DFT results

Measurements on NaO4I (I41/a) find a volume of 14.18 Å³/atom (diffraction). At the MACE-MPA-0 (machine-learned potential) level, scheelite-type NaO<sub>4</sub>I (space group I4<sub>1</sub>/a) shows a V/N of 16 Å³ per atom.

At the PET-MAD-S 1.6 (machine-learned potential) level, Pd2AuSbSn (space group P3m1) shows a V/N of 20 Å³ per atom.

When LaPt2 (Fd-3m) is measured, the volume is 19.43 Å³/atom (diffraction). According to PBEsol, C15 LaPt<sub>2</sub> has a V/N of 19 Å³ per atom.

When unstrained LaP (Fm-3m) is measured, the volume is 27.34 Å³/atom (diffraction). At the PBE+D3 level, rock-salt LaP (uniaxial [001] strain of +1.5%) shows a V/N of 27 Å³ per atom.

In experiments on In1 P1 (F-43m), the volume is 25.27 Å³/atom (diffraction). At the PBE+D3 level, In1 P1 shows a V/N of 26 Å³ per atom.

At the PBEsol level, Al1 As3 B1 Ga1 (space group P3m1) shows a V/N of 20 Å³ per atom.

Experiment gives unstrained TiGa3 (I4/mmm) a volume of 15.67 Å³/atom (diffraction). At the LDA level, D022-TiGa3 (space group I4/mmm) (-0.5% biaxial strain in the (001) plane) shows a V/N of 15 Å³ per atom.

At the PBEsol level, D022 VAl<sub>3</sub> (space group I4/mmm) (uniaxial [110] strain of -2.4%) shows a V/N of 14 Å³ per atom.

Experiment gives Rb (Im-3m) a volume of 88.37 Å³/atom (77 K, diffraction). According to PBEsol, Rb (space group Im-3m) has a V/N of 86 Å³ per atom.

At the GFN1-xTB (tight binding) level, GaInP2 (space group P3m1) shows a V/N of 24 Å³ per atom.

According to LDA, Ag1 Pt1 (space group P-3m1) has a V/N of 15 Å³ per atom.

According to PBE, Be1 Ni1 (space group Pm-3m) has a V/N of 9 Å³ per atom.

Experimentally, unstrained MgAl2C2 (P-3m1) has a volume of 11.49 Å³/atom (298 K, diffraction). At the PBEsol level, T2-MgAl<sub>2</sub>C<sub>2</sub> (uniaxial [11-20] strain of -3%) shows a V/N of 11 Å³ per atom.

According to r2SCAN, TiTaW2 (space group P4/mmm) has a V/N of 16 Å³ per atom.

At the PBEsol level, Li1 Na3 O2 (space group Pn-3m) shows a V/N of 13 Å³ per atom.

Measurements on AuIn2 (Fm-3m) find a volume of 22.91 Å³/atom (diffraction). According to r2SCAN, fluorite-type AuIn<sub>2</sub> has a V/N of 24 Å³ per atom.